Simulation summary

Formula  Space group  System  Functional  Remark  Result  measured
Th2Ag  I4/mcm  -  r²SCAN  without LO-TO splitting  highest-frequency Γ mode without LO–TO splitting 149 cm⁻¹  -
MgLa<sub>2</sub>O<sub>4</sub>  #139  (001) in-plane biaxial strain of +1.6%  GGA-PBE  doubtful  directional harmonic mean hole mass ⟨1/m<sub>h</sub>*⟩⁻¹ 2.342 m_0  -
CoAuSi2  Pmn21  -3.6% uniaxial strain along [100]  TPSS  -  computed electronic band gap 0.00 eV  -
In4NPAs2  R3m  -  LAK  -  DOS within ~0.2 eV of E<sub>F</sub> 0.069 states/eV per atom  -
Ge<sub>2</sub>SiN<sub>4</sub>  #160  (0001) in-plane biaxial strain of -1.5%  GGA-PBE  doubtful  E<sub>strain</sub> 8.870 meV per atom  -
ReRu<sub>4</sub>Ir<sub>3</sub>  #156  -  GGA-PBEsol  -  DOS within ~0.2 eV of E<sub>F</sub> 0.756 states/eV per atom  -
TiSiTe<sub>2</sub>  #25  -  rev-vdW-DF2  without LO-TO splitting  highest-frequency Γ mode without LO–TO splitting 264 cm⁻¹  -
ScBPAs  #160  -  HSEsol+SOC  -  computed electronic band gap 0.75 eV  -
2H-tungsten(IV) selenide  -  (0001) in-plane biaxial strain of -3%  PBE+D3(BJ)  -  unit-cell edge length a 3.182 Å; c-axis length 12.94 Å; volumetric mass density 9.999 g cm⁻³; mean nearest-neighbour distance 2.520 Å; shortest center-to-vertex distance in the Se coordination polyhedron 2.520 Å; distance from selenium to the furthest atom in its first coordination sphere 2.520 Å  unstrained WSe2 (P63/mmc): a = 3.289, c = 12.988 Å; unstrained WSe2 (hexagonal, P63/mmc): density = 9 g/cm³
Mg<sub>5</sub>ZnSe<sub>6</sub>  #12  -  LDA  -  conduction-band effective mass 0.27 m_0  -
PtSi  Pm-3m  -  GGA-PBEsol  -  volumetric mass density 13.12 g cm⁻³; mean nearest-neighbour distance 2.638 Å; unit-cell edge length a 3.046 Å; ⟨d<sub>NN</sub>⟩ (Pt site, 8-fold coordination) 2.638 Å  PtSi (orthorhombic, Pnma): density = 12.4 g/cm³ (298 K)
MnCo  #123  -3% (110) biaxial strain, out-of-plane dimension fixed  GGA-PBE  -  magnetic moment 0.38 μB/atom  -
LiZnVO4  P4122  -  r²SCAN  -  magnetic moment 0.00 μB/atom  -
ZrSn<sub>3</sub>Se<sub>8</sub>  #164  (0001) in-plane biaxial strain of -1.5%  rVV10  -  unit-cell edge length a 3.842 Å; c-axis length 24.78 Å; volumetric mass density 5.656 g cm⁻³; mean nearest-neighbour distance 2.750 Å; shortest center-to-vertex distance in the Se coordination polyhedron 2.729 Å; distance from selenium to the furthest atom in its first coordination sphere 2.758 Å  -
Mg<sub>2</sub>SnSiO<sub>6</sub>  #146  -  r²SCAN  -  conduction-band effective mass 0.40 m_0  -
Na<sub>2</sub>LiFeF<sub>6</sub>  #164  -  GGA-PBE  -  E<sub>f</sub> -2.49 eV atom⁻¹  -
Ta<sub>2</sub>VO<sub>6</sub>  #65  -  PET-OMat-S (machine-learned potential)  -  atomic volume 12.0 Å^3/atom  Ta2VO6 (P42/mnm): volume = 11.05 Å³/atom (diffraction)
Nb<sub>3</sub>Se<sub>4</sub>  -  2D sheet  WC  -  work function 5.21 eV  -
tetragonal PbTiO3  P4mm  -  GW (G0W0 from PBE)  -  computed E<sub>g</sub>^dir 3.793 eV  -
GeSiC<sub>2</sub>  #156  -  r²SCAN  -  computed E<sub>g</sub>^dir 4.171 eV  -
NbTaSi2  Pmmm  -  LAK  -  atomic volume 16.0 Å^3/atom  -
V2CN  P4/mmm  -0.8% biaxial strain in the (110) plane  GFN1-xTB (tight binding)  -  lowest zone-center optical phonon frequency (negative if imaginary) 149.2 cm⁻¹  -
vanadium(IV) selenide  -  2D sheet, uniaxial ε = -1% along the shortest lattice translation  GGA-PBEsol  not the ground state; doubtful  DOS within ~0.2 eV of E<sub>F</sub> 0.745 states/eV per atom; electron spin polarization in an energy window around E<sub>F</sub> -10.84 %; largest local magnetic moment (spin contribution) 0.226 μ_B  -
InTaO4  Cmmm  -1% biaxial strain in the (100) plane  PBE0@PBE  -  computed E<sub>g</sub>^dir 5.009 eV  -
ZnSnF6  Pm  -  PBE+D3(BJ)  -  unit-cell edge length a 4.185 Å; b-axis length 5.664 Å; c-axis length 4.937 Å; volumetric mass density 4.650 g cm⁻³; mean nearest-neighbour distance 1.950 Å; β angle of the conventional unit cell 114.5 deg  -
GeP  -  sheet  HSE  -  computed E<sub>g</sub>^dir 2.551 eV  -
Rb3TaSe4  I-42m  -  GGA-PBE  -  volumetric mass density 3.333 g cm⁻³; mean nearest-neighbour distance 2.797 Å; unit-cell edge length a 7.385 Å; c-axis length 13.77 Å; ⟨d<sub>NN</sub>⟩ (Ta site, 4-fold coordination) 2.418 Å  -
Bi<sub>2</sub>MnGeTe<sub>5</sub>  #156  -  r²SCAN  -  directional harmonic mean hole mass ⟨1/m<sub>h</sub>*⟩⁻¹ 0.108 m_0; largest local magnetic moment (spin contribution) 4.257 μ_B  -
TiW<sub>4</sub>  #69  (001) in-plane biaxial strain of -1.6%  PET-OMat-S (machine-learned potential)  -  atomic volume 15.9 Å^3/atom  -
TaNb<sub>2</sub>P<sub>3</sub>  #8  Cm configuration, 42% heteroatomic pairs  GGA-PBEsol  -  atomic volume 15.5 Å^3/atom  -
CuHg3S4  Pmm2  -  GGA-PBE  -  DOS within ~0.2 eV of E<sub>F</sub> 0.401 states/eV per atom  -
CoCu<sub>3</sub>  #65  -  GGA-PBEsol  -  unit-cell edge length a 5.053 Å; b-axis length 7.193 Å; c-axis length 2.452 Å; volumetric mass density 9.300 g cm⁻³; mean nearest-neighbour distance 2.452 Å  -